Q: What does HSE06 give for SrCa2P2 in P-3m1?
A: The computed minimum direct band gap is 2.74 eV, the computed band gap with SOC is 2.33 eV, the ρ is 2.66 g/cm^3 and the energy relative to competing phases is -37 meV/atom.

Task: estimate the r2SCAN+rVV10 result for Ba10Bi7Nb3O30 in P-1.
Answer: computed band gap 1.0 eV

Q: What does r2SCAN, of the electrons alone, at long wavelengths give for K4GeSe4 in Pnma?
A: The n_max − n_min is 0.086 and the real part of the refractive index is 1.880.

Task: estimate the HSE06 result for ordered Sn0.25Ge0.5Si0.25 in I-42d.
Answer: lattice thermal conductivity along the most conductive direction at 300 K from the Boltzmann transport equation with HSE06 31.35 W/mK and relative increase in HSE06 κph at T = 300 K with all elements monoisotopic 14.5 %

Task: estimate the r²SCAN result for MgHgSn2P4 in I-4.
Answer: e-ph coupling parameter for 0.1 doped holes per atom using the r²SCAN functional 0.38, logarithmic average phonon frequency ω_log at 0.1 holes per atom in r2SCAN 11.7 meV, Tc (anisotropic, r2SCAN, 0.1 holes/atom) 0.3 K and superconducting critical temperature Tc at a hole concentration of 0.1 per atom in r2SCAN 0.3 K

Task: estimate the r2SCAN+rVV10 result for the (2 2 -1) facet of C8N2F4 in C2 (remark: may be polar).
Answer: surface energy γ 0.2 J/m²

Q: What does r2SCAN+U give for the (0 2 1) facet of Gd2Mo3O12 in C2/c (remark: perhaps lowered by a distortion)?
A: The surface energy γ is 0.6 J/m².

Task: estimate the the Boltzmann equation for a metal (on r2SCAN's electron-phonon coupling, with PBEsol's spin-orbit correction) result for Ta4NiGa in I422 (spin-orbit: if heavy).
Answer: ρph(300 K) 69.76 μΩ-cm, phonon-limited resistivity at 300 K along the most conductive direction (r2SCAN, with any spin-orbit correction) 67.07 μΩ-cm, resistivity anisotropy ρ_max/ρ_min (r2SCAN, with any spin-orbit correction) 1.06, electronic mean free path ℓ at T = 300 K from r²SCAN, with any spin–orbit coupling correction included 2.3 nm, Drude relaxation time at 300 K (r2SCAN, with any spin-orbit correction) 7.7 fs and r2SCAN square-wire resistivity ρ (w = 8 nm, T = 300 K, any SOC correction included) 82.9 μΩ-cm

Q: What does r²SCAN give for Na2Ba3Pd in Cmmm?
A: The magnetic moment is 0.0 Bohr magnetons per atom.

Task: estimate the r2SCAN, with independent particles result for Sc3Se3S in I4132.
Answer: film extinction coefficient at 365 nm 1.04 and n_film(365 nm) 2.59

Task: estimate the Boltzmann equation in r2SCAN result for Ba3Mn2O8 in R-3m.
Answer: ratio of coherence conductivity κc to total lattice thermal conductivity κL at 300 K (BTE with the r2SCAN functional) 31.10 % and mean phonon Γ/ω at 300 K (r2SCAN BTE) 7.39 %

Task: estimate the Ziman's formula (on r2SCAN's electron-phonon coupling, with PBEsol's spin-orbit correction) result for MgNi2Sn2 in P-3m1 (spin-orbit: if heavy).
Answer: d ln ρe-ph/dT at T = 300 K (r2SCAN, SOC-corrected where applicable) 0.361 % per K

Q: What does r²SCAN give for the (3 3 1) facet of Ni?
A: The electron work function is 4.5 eV.
In the lab, Ni (Fm-3m) shows a work function of 5.22 eV.

Q: What does Boltzmann equation in r2SCAN+rVV10 give for Ca2BiO2(AsO4) in Cmc21?
A: The κL,max/κL,min at 300 K (r2SCAN, BTE) is 2.19, the lattice thermal conductivity along the least conductive direction at 300 K (BTE, r2SCAN) is 1.31 W/mK, the average frequency-normalised phonon broadening at 300 K from r2SCAN including dispersion interactions is 2.9 % and the direction-averaged lattice contribution to the thermal conductivity at 300 K from Boltzmann transport theory at the r2SCAN level is 2.07 W/mK.

Q: What does r²SCAN give for Sc4GaS3 in R-3m?
A: The volume is 18 A^3/atom.

Task: estimate the r²SCAN result for the (12-38) surface of Ti3Co4Zn in R-3m.
Answer: electron work function 3.8 eV

Task: estimate the r²SCAN result for Sc2BiSe in P63/mmc.
Answer: G-modulus 43 GPa and Young modulus 107 GPa

Q: What does r²SCAN give for RhPd3Sb8 in P2/m?
A: The ħω_p (r²SCAN) is 3.66 eV, the r2SCAN resistivity of a square wire of width 8 nm at 300 K is 33.8 μΩ-cm, the phonon-limited resistivity at 77 K from the Ziman formula (r2SCAN) is 4.07 μΩ-cm, the Drude mean free time of electrons at 300 K from the r2SCAN functional is 16.5 fs, the r2SCAN phonon-limited TCR at 300 K is 0.352 % per K and the ρ_max/ρ_min over crystal directions in r2SCAN is 1.86.

Task: estimate the strained cells' stresses (r2SCAN+rVV10) result for AgAl5Te8 in P-42m.
Answer: longitudinal elastic constant supplied to AMSET 59 GPa

Q: What does r2SCAN+rVV10 give for Na2Sr6Ir in Fm-3m (remark: the magnetic order is undecided)?
A: The largest atom-resolved magnetic moment is 0.02 μB, the saturation magnetization is 0.01 T and the abs((N_↑ − N_↓)/(N_↑ + N_↓)) at EF is 6 %.

Q: What does the Boltzmann equation for a metal (r2SCAN, scaled by Ziman's formula, with PBEsol's spin-orbit correction) give for Sc3HfN4 in Pm-3m?
A: The r2SCAN Ziman electron-phonon resistivity at 77 K, SOC-corrected where applicable is 0.61 μΩ-cm.

Task: estimate the Eliashberg theory (on r2SCAN's linear response, with PBEsol's spin-orbit correction) result for Th2CN in R-3m.
Answer: ξ0 (clean limit, r2SCAN + any SOC correction) 25 nm, λ⟨ω²⟩ (r2SCAN, with any SOC correction) 887 meV² and α²F-weighted log-average phonon energy from r2SCAN, including any correction for SOC 26.2 meV

Task: estimate the r²SCAN result for AlB2-type ZrB2 in P6/mmm.
Answer: G-modulus 239 GPa and Young modulus 540 GPa
In experiments on ZrB2 (P6/mmm), the shear modulus is 231.7 GPa (single crystal, 300 K, rectangular parallelepiped resonance) and the Young's modulus is 450 GPa (ceramic).

Q: What does r²SCAN give for rock-salt ScS (spin-orbit: if heavy)?
A: The α²F-weighted log-average phonon energy from r2SCAN, including any correction for SOC is 16.0 meV, the intrinsic London penetration depth from r²SCAN, with any correction for spin-orbit coupling is 40 nm, the ξ0 (clean limit, r2SCAN + any SOC correction) is 62 nm, the r2SCAN pairing gap variation over the Fermi surface, with spin-orbit correction if any is 54 % and the λ⟨ω²⟩ (r2SCAN, with any SOC correction) is 327 meV².

Q: What does r²SCAN give for the (331) surface of ScNi2Al in Fm-3m (no spin)?
A: The electron work function is 3.6 eV.

Task: estimate the r²SCAN result for Fe3Si2O8 in P21/c (remark: without scattering by spins).
Answer: κph,a (300 K, r2SCAN BTE) 5.13 W/mK, r2SCAN lattice thermal conductivity κL in the b direction at 300 K from the phonon Boltzmann equation 6.60 W/mK, κL,c(300 K) from DFT (r2SCAN) + phonon BTE 5.25 W/mK, average LTC at 300 K excluding isotope scattering, from r2SCAN Boltzmann transport calculations 5.65 W/mK and r2SCAN-BTE phonon thermal conductivity at 300 K, maximised over all directions 6.60 W/mK

Task: estimate the r2SCAN+rVV10 result for BiScS3 in R3c (remark: without LO-TO splitting).
Answer: highest optical phonon frequency at Γ 347 cm⁻¹

Q: What does r2SCAN+rVV10 give for the (0001) facet of Ca3Au2Bi in P-3m1?
A: The surface energy γ is 0.7 J/m².

Task: estimate the r²SCAN result for the (1 1 8) facet of MnPt2 in I41/amd.
Answer: electron work function 4.9 eV

Q: What does anisotropic Eliashberg theory in r2SCAN give for Ho2Rh3Sn5 in Cmc21?
A: The anisotropic Eliashberg Tc (r2SCAN) is 0.1 K.

Task: estimate the a calculation of effective masses (r2SCAN on HSE06's structure, without spin-orbit coupling) result for RhNbO4 in I41md.
Answer: splitting between the spin-up and spin-down conduction band minima 0.00 eV, energy of the next band above the CBM at the same k-point, relative to the CBM 0.72 eV, closest approach in energy of the top valence band to the next lower band around the VBM 0.49 eV, mh* along the lightest direction 1.36 mₑ, maximum eigenvalue of the hole effective-mass tensor 1.56 mₑ and magnitude of the exchange splitting of the valence band edge 0.00 eV

Q: What does Ziman's formula (on r2SCAN's electron-phonon coupling, with PBEsol's spin-orbit correction) give for Ta5Mo3 in P4/mmm?
A: The d ln ρe-ph/dT at T = 300 K (r2SCAN, SOC-corrected where applicable) is 0.362 % per K.